Computed values

Sc₂LaAlO₆ (R3) was studied in GGA-PBE, where its density equals 4.759 g/cm³, its mean distance to the nearest neighbour equals 2.032 Å, its lattice constant a equals 5.425 Å, its lattice constant c equals 14.45 Å and its mean distance from the La site to its 6 nearest neighbours equals 2.547 Å. Within GGA-PBEsol, ε-Bi₂O₃ (+0.5% (100) biaxial strain) is found to have a longest distance from Bi to its first shell of neighbours of 2.537 Å and a strain normal to the (100) plane of -0.546 %. Ru₃Co (Imm2) (-1.5% [010] uniaxial strain) was studied in GGA-PBEsol, where its longest distance from Co to its first shell of neighbours equals 2.681 Å and its mean transverse strain equals 0.411 %. Within r²SCAN, Zn₂HgSTe₂ (P3m1) (remark: doubtful: so small a gap may close between the k-points) is found to have a computed band gap of 0.06 eV. Ti₃Co₃Ge₂Si (P6̄) was studied in SevenNet-0 (machine-learned potential), where its shear modulus (Hill average) equals 49.04 GPa, its Young's modulus (Hill average) equals 134.2 GPa, its elastic constant C11 equals 215.2 GPa, its elastic constant C12 equals 130.2 GPa, its elastic constant C13 equals 152.1 GPa and its elastic constant C33 equals 241.7 GPa. Within WC, Ga₆P₅As (P3m1) (+4.5% shear, axes [0001] and [11̄00]) is found to have an energy relative to the unstrained cell of 5.149 meV/atom and a shear stress of 1.744 GPa. corundum-type V₂O₃ (R3̄c) (antiferromagnetic order between adjacent (101̄0) planes) was studied in r²SCAN, where its net magnetic moment equals 0.00 μB per atom. tetragonal ZrO₂ (under 6 GPa) was studied in r²SCAN, where its volume equals 11.0 Å³ per atom. In experiments on ZrO2 (P42/nmc) at ambient pressure, the volume is 11.16 Å³/atom (diffraction). Within GW (G0W0 from PBE), HfSnO₄ (Cmmm) (-2.25% (001) biaxial strain) is found to have a computed band gap of 4.28 eV. Within r²SCAN, a 2D sheet of In₃Ga₃Se₂STe₃ (remark: doubtful) is found to have an electron affinity of 4.42 eV. ordered AlP₀.₅Sb₀.₅ (R3m) (-0.8% (112̄0) biaxial strain) was studied in PET-OMAD-S (machine-learned potential), where its energy relative to the unstrained cell equals 1.153 meV/atom and its mean in-plane stress, positive in tension equals -0.968 GPa. In₂B₄N₃P₃ (Cm) was studied in GGA-PBEsol, where its mean distance from the In site to its first shell of neighbours equals 2.169 Å. LiMnRhO₄ (Imma) was studied in r²SCAN, where its largest spin moment on one atom equals 2.896 μB. Within GFN1-xTB (tight binding), GeBi₄Te₇ (P3̄m1) (-1.5% [11̄00] uniaxial strain) is found to have an energy relative to the unstrained cell of 0.680 meV/atom and a uniaxial stress, positive in tension of -0.519 GPa. Within r²SCAN, Ba2SrNi2O5 (Immm) is found to have a largest spin moment on one atom of 1.510 μB. NbSSe (R3m) (using the ReSSe cell parameters) was studied in PBE+D3(BJ), where its mean distance to the nearest neighbour equals 2.470 Å and its mean distance from the Nb site to its 6 nearest neighbours equals 2.494 Å.